DFT results

Measurements on TlI (Cmcm) find a = 4.582, b = 12.92, c = 5.251 Å (diffraction, on the paper's own axes) and a density of 7.1 g/cm³ (298 K). TlI [Cmcm] was studied in rev-vdW-DF2, where its a-axis length equals 4.595 Å, its unit-cell edge length b equals 12.94 Å, its c-axis lattice parameter equals 5.244 Å, its crystallographic density Dx equals 7.061 g/cm3 and its mean nearest-neighbour (NN) spacing equals 3.341 Å.

SiGe [Pmm2, #25] was studied in PBEsol, where its V/N equals 21.2 Å^3/atom.